Simulation summary

Task: estimate the r2SCAN meta-GGA result for NiAu4Li [P4/mmm].
Answer: volume per atom 15.5 Å³ per atom

Task: estimate the r2SCAN meta-GGA result for ZrPd2Al [Immm] (remark: doubtful: a reported test of magnetic order or of stability may not show what is said of it).
Answer: lattice parameter a 4.602 Å, cell length b 4.454 Å and cell length c 6.471 Å

Task: estimate the GGA-PBEsol result for ZnTe [R3m] (remark: without LO-TO splitting).
Answer: highest-frequency Γ mode without LO–TO splitting 199 cm-1
In experiments on ZnTe (F-43m), the highest zone-centre phonon is 176.8 cm⁻¹ (inelastic neutron scattering at room temperature).

Q: What does PET-MAD-S 1.6 (machine-learned potential) give for PdGeTe [Pmn21]?
A: The bulk elastic modulus is 93 GPa.

Task: estimate the HSE06 hybrid DFT result for Ba3V2O8 [R-3m] (-0.75% uniaxial strain along [1-100]).
Answer: calculated E_gap 5.38 eV
In experiments on unstrained Ba3V2O8 (R-3m), the optical gap is 3.57 eV (powder, diffuse reflectance edge).

Q: What does r2SCAN meta-GGA give for LaAuZnGa2 [I-4m2]?
A: The electrical resistivity at 300 K is 17.1 μΩ-cm.

Task: estimate the rev-vdW-DF2 result for AlSe [C2/m].
Answer: lowest q = 0 optical phonon frequency ν_opt (minus sign if imaginary) 111.1 cm-1

Task: estimate the GGA-PBEsol result for Ca2ZrGeN4 [P2/m] (at p = 4 GPa).
Answer: calculated E_gap 0.47 eV

Q: What does PBEsol on HSE06 bands + SOC give for ordered MgS0.5Se0.5 [P-4m2] (ε_[001] = -1.2%, uniaxial)?
A: The one-third of the trace of the electron mobility tensor at 300 K is 237.8 cm²/Vs, the electron mobility along the stress direction at 300 K is 243.3 cm²/Vs, the mean electron mobility transverse to the applied stress at 300 K is 235.1 cm²/Vs, the hole mobility at 300 K averaged over x, y and z is 13.41 cm²/Vs, the μp (∥ stress, 300 K) is 9.467 cm²/Vs and the 300 K mobility of holes averaged over directions perpendicular to the stress is 15.38 cm²/Vs.

Q: What does HSE06 hybrid DFT give for ScIn2Te2S2 [Cm]?
A: The N(E) within ~0.2 eV of EF is 0.275 states/eV per atom.

Q: What does r2SCAN meta-GGA give for SnPb5S6 [P-31m] (remark: without LO-TO splitting)?
A: The highest-frequency Γ mode without LO–TO splitting is 241 cm-1.

Q: What does PET-OMAD-S (machine-learned potential) give for CaTaP2 [R-3m]?
A: The bulk elastic modulus is 102 GPa.